SnMgTe2 (R-3m), at 3 GPa by DFT-PBEsol => volume 27 A^3/atom
WMoN2 (P-3m1), -1% biaxial strain in the (0001) plane by SevenNet-l3i5 (machine-learned potential) => volume 10 A^3/atom
germanium-III by GFN1-xTB (tight binding) => volume 22 A^3/atom [measured: volume = 20.45 Å³/atom (diffraction)]
Ge3Si5 (Pmm2), (001) plane strained biaxially by +3% by SevenNet-0 (machine-learned potential) => volume 22 A^3/atom